Compound, Space group, System, lab value, Method, Atomic volume [Å3/atom]
Zr2TaNbSi4, P2/m, +1% (100) biaxial strain, -, DFT (r2SCAN), 18.3
TaNbMoP3, R3, +0.8% (10-10) biaxial strain, -, SevenNet-0 (machine-learned potential), 15.6
Al3PAs2, Cm, -, -, PET-OMAD-S (machine-learned potential), 22.0
MgCuZn, Imma, -, -, DFT-PBEsol, 14.7
3R-tungsten disulfide, R3m, -, volume 17.74 Å³/atom (diffraction), MACE-MPA-0+D3(BJ) (machine-learned potential), 17.7
WPCl, P-6m2, at 0.5 GPa, -, PBE+D3(BJ), 16.7
ZrTiSi2, Pmc21, -, -, PET-MAD-S 1.6 (machine-learned potential), 16.4
KNaTa2S6, P4/mmm, -, -, DFT-PBEsol, 22.0
TaNbCN, Pmn21, -, -, DFT-PBE, 11.2
ZB gallium arsenide, -, -1.5% (001) biaxial strain, unstrained GaAs (F-43m): volume 22.59 Å³/atom (diffraction), bond-order (force field), 22.3
Zr10Al3Sb3, P-62m, -1.2% biaxial strain in the (0001) plane, -, DFT-PBE, 21.4
CaCdF2I2, R-3m, -, -, DFT-PBE, 35.8
zinc-blende SiGe, F-43m, -, -, MS2, 21.4
ScNi3, Pm-3m, -, -, PET-OMat-S (machine-learned potential), 12.7
R8 Si, R-3, -, Si (Fd-3m): volume 20.02 Å³/atom (diffraction), DFT-PBEsol, 17.7
WPbSi2O8, Pmmm, -, -, DFT-PBE, 10.9